Calculated properties

lutetium hafnium fluoride LuHfF7 [P42mc] by r2SCAN meta-GGA -> enthalpy of formation -4.2 eV atom⁻¹
Li2OsO5 [I4mm] by HSE06 hybrid DFT -> computed band-gap energy 2.4 eV
CuInSe2-based alloy (CuGaSe2 fraction: 30%, dopant: Li, doping level: 10^19/cm³, growth temp.: 650 °C, anion share: 1, Cu share: 0.75) by HSE with 33% exact exchange -> acceptor transition level relative to the VBM 0.0393 eV, thermodynamic supersaturation -0.513 eV
SiC (polytype 4H, dopant Al, dopant concentration 10^20.45/cm³, growth temp. 2200 °C, anion share 1) by VASP (PBEsol) -> log₁₀ of the hole density in cm⁻³ 20.45, acceptor transition level relative to the VBM 0.160 eV, thermodynamic supersaturation -0.250 eV
lithium dysprosium oxide LiDyO2 [Pnma] by r2SCAN meta-GGA (remark: 4f moments left out) -> net spin moment 0.0 μ_B/atom
La2O2Te [I4/mmm] by r²SCAN+rVV10 -> cell volume per atom 22 Å³/atom; vs measured: volume = 22.26 Å³/atom (diffraction)
InAs with 47% GaAs, doped with 10^19.2 cm⁻³ Be, grown at 500 °C with anion share 0.8 and 10^−1 bar of hydrogen, annealed at 400 °C by our DFT code (r²SCAN) -> log₁₀ of the hole density in cm⁻³ 19.20, acceptor transition level relative to the VBM 0.0173 eV, decimal logarithm of the compensation charge density in cm⁻³ 13.14, log10 of the solid solubility limit in atoms/cm³ 19.17, thermodynamic supersaturation 0.00849 eV
beta-Li2TiO3 [C2/c] by r2SCAN meta-GGA -> r2SCAN-calculated ε_inf 4.37
Mg-MOF-74 with Cd substituted at 1 of the six metal sites and F on the linker rings by our DFT code (PBE-D4) -> E_bind(PH3) 79.7 kJ mol⁻¹, mass density 1.12 g/cm3, maximum cavity diameter 11.4 angstrom, limiting pore aperture 10 angstrom
B2 NiAl [Pm-3m] by DFT (PBEsol) -> net spin moment 0.0 μ_B/atom
MoSe2, doped with 10^17.5 cm⁻³ As, grown at 1025 °C with anion share 0.7 by our DFT code (r²SCAN) (remark: in holes, at the solubility limit) -> log10 of the doping limit in cm⁻³ 18.56
lanthanum ruthenium boride LaRu3B2 [P6/mmm], (11-21)-oriented surface by learned potential, on a structure that it relaxed and DFT didn't -> MLIP adsorption energy E_ads of N at the MLIP-relaxed geometry -1.16 eV, MLIP adsorption energy E_ads of O at the MLIP-relaxed geometry -1.37 eV, ΔE_ads(N*) − ΔE_ads(O*) (MLFF energies, MLFF-optimised structures) 0.21 eV
lautite (CuAsS) [Pnma] by r²SCAN+rVV10 -> net spin moment 0.0 μ_B/atom
zirconium iridium boride ZrIr3B4 [P63/m] by r2SCAN meta-GGA -> net spin moment 0.0 μ_B/atom
Li2BaI4 [P4/nbm] by r²SCAN+rVV10 -> enthalpy of formation -1.7 eV atom⁻¹
ordered Hg0.5Zn0.5O [R-3m], (01-12)-oriented surface by DD-RSH-CAM, with the vacuum from r²SCAN+rVV10 -> IP (DD-RSH-CAM) 7.04 eV, depth of the DD-RSH-CAM conduction band minimum below the vacuum level 4.03 eV
Rb3PS4 [Pnma] by r²SCAN+U ΔSCF, scaled to measurement -> estimated position of the lowest-energy 4f–5d absorption of divalent europium 2.75 eV
titanium indium nitride Ti2InN [P63/mmc] by HSE06 hybrid DFT -> computed band-gap energy 0.0 eV; vs measured: band gap = 0 eV (Cr2AlC type, a metal, no gap)
TaOF3 [Cmcm] by r²SCAN+rVV10 -> enthalpy of formation -3.4 eV atom⁻¹
CuAlTe2 [P-42m] by r²SCAN+D4 -> mass density 5.39 g/cm3; vs measured: CuAlTe2 (chalcopyrite, I-42d): density = 5.5 g/cm³
bismuth magnesium sulfide Bi2MgS4 [C2/m] by r²SCAN+rVV10 -> computed band-gap energy 1.6 eV
fcc Pb, (1 1 0)-oriented surface by DFT (PBE) -> workfunction 3.7 eV; vs measured: Pb (Fm-3m): work function = 4.14 eV (photoelectric)
silver zirconium fluoride Ag2ZrF6 [Pmn21] by r2SCAN meta-GGA -> enthalpy of formation -2.8 eV atom⁻¹
Tl2TiO3 [Cmc21] by r2SCAN meta-GGA -> net spin moment 0.0 μ_B/atom